Calculated properties

| Compound | Space group | System | measured | Method | Remark | Result |
|---|---|---|---|---|---|---|
| HgCd2Se3 | Cc | O at the Se position | - | the study of a defect (r2SCAN+rVV10, against HSE06's band edges) | - | defect's formation energy in mid-gap, under the growth that favours it 0.82 eV; defect's formation energy in mid-gap on its cheapest site, under the growth that favours it 0.82 eV |
| ZnGeO3 | C2/c | face: (1 0 0) | - | r2SCAN | - | surface energy of the lowest termination of (100) 1.21 J/m² |
| GaBO3 | P3_121 | neutral O vacancy defect, μ_O at the O-rich limit | - | HSE06 | - | formation energy 4.9 eV |
| ZnBe3Te4 | I-42m | (110) face | - | r2SCAN | - | surface energy 0.4 J/m2 |
| HfTa3Ga2 | Fmm2 | - | - | r2SCAN | - | volume 17 Å³/atom |
| tiemannite (HgSe) | - | - | volume 28.15 Å³/atom (diffraction) | HSEsol | - | volume 28 Å³/atom |
| PdAsS | P213 | - | volume 17.56 Å³/atom (diffraction) | r2SCAN | - | volume 18 Å³/atom |
| PdAlO2 | R-3m | - | - | r2SCAN | - | shear modulus 103 GPa; Young's modulus 265 GPa |
| WIr2 | Cmcm | (131) face | - | r2SCAN | - | work function 5.1 eV |
| Bi7OsSb24S48 | P1 | - | - | r2SCAN+rVV10 | - | density 5.11 g/cm³; energy above competing phases 51 meV/atom; cohesive energy 3.32 eV/atom |
| CaPb7Ti8O24 | Pm-3m | - | - | HSE06 | - | formation energy -2.4 eV/atom |
| Tb2OsAl4Si2 | I4/mmm | - | - | r2SCAN | 4f levels left out | calculated band gap 0.0 eV |